First-principles data

When Hg₃MgSe₃Te (Cm, no. 8) is calculated with PBEsol, the K_0 is 46 GPa. When Cd₂GeSb₄Si (I4̄, no. 82) (at 3 GPa) is calculated with HSE06, the calculated E_g (direct) is 0.797 eV. When CoRhTaZn (I4̄m2, no. 119) is calculated with HSE06, the elastic tensor component C13 is 197.2 GPa, the elastic tensor component C33 is 327.9 GPa, the elastic tensor component C44 is 133.6 GPa, the Hill-averaged Poisson ratio is 0.307, the v_L (polycrystal) is 5.420 km/s and the transverse sound velocity v_t of the polycrystalline aggregate is 2.858 km/s. When AcTe₆Tl₃Y₂ (C2/m, no. 12) is calculated with r²SCAN, the atomic volume is 36.9 Å³ per atom. When InAl2BAs4 (P3m1) is calculated with GFN1-xTB (tight binding), the lowest Γ-point phonon frequency excluding acoustic modes (imaginary reported as negative) is -40.37 cm-1. When ordered HgSe₀.₇₅Te₀.₂₅ (R3m, no. 160) (on the lattice of Cd4Se3Te) is calculated with r²SCAN (remark: without LO-TO splitting), the highest phonon wavenumber at q = 0 (without LO–TO splitting) is 177 cm-1. When MoS₆TaV (P3m1, no. 156) is calculated with rVV10+SOC, the electronic density of states near the Fermi level (within about 0.2 eV) is 0.421 states/eV per atom, the maximum spin magnetic moment on a single atom is 0.841 μB and the max. abs. orbital moment on a single atom is 0.001 μB. When GeLi₂Se₄Th (P2/m, no. 10) is calculated with PBEsol, the atomic volume is 22.7 Å³ per atom. We ran r²SCAN on ordered In₀.₂₅Al₀.₇₅Sb (P4̄3m, no. 215) (remark: without LO-TO splitting) and found that its highest phonon wavenumber at q = 0 (without LO–TO splitting) is 325 cm-1. We ran PBEsol on Ba₄HfO₈Sn (Cmmm, no. 65) and found that its v_L (polycrystal) is 5.250 km/s, its transverse sound velocity v_t of the polycrystalline aggregate is 2.886 km/s and its elastic Debye temperature θ_D is 377.2 K. We ran WC on CoGeMnZr (F4̄3m, no. 216) (+3% biaxial strain in the (001) plane) and found that its calculated electronic band gap is 0.00 eV. Measurements on NaCoO2 (R-3m) find a thermal conductivity of 37 W/(m K) (in the basal plane, 300 K). When O3-NaCoO2 (R-3m) is calculated with r²SCAN (remark: doubtful: two programs disagree under PBEsol), the lattice thermal conductivity in the c direction at 300 K is 15.83 W m⁻¹ K⁻¹.